Simulation summary

We ran HSE06 on α-AlAsO4 and found that its volume is 14.2 Å³/atom. When it is measured, the volume is 13.63 Å³/atom (293 K, diffraction). We ran PBEsol on Mg5SSe4 (I4/mmm) (ε_biax = +1.5% in the (001) plane) and found that its energy relative to the unstrained structure is 3.754 meV atom⁻¹ and its mean biaxial stress (tension positive) is 2.009 GPa.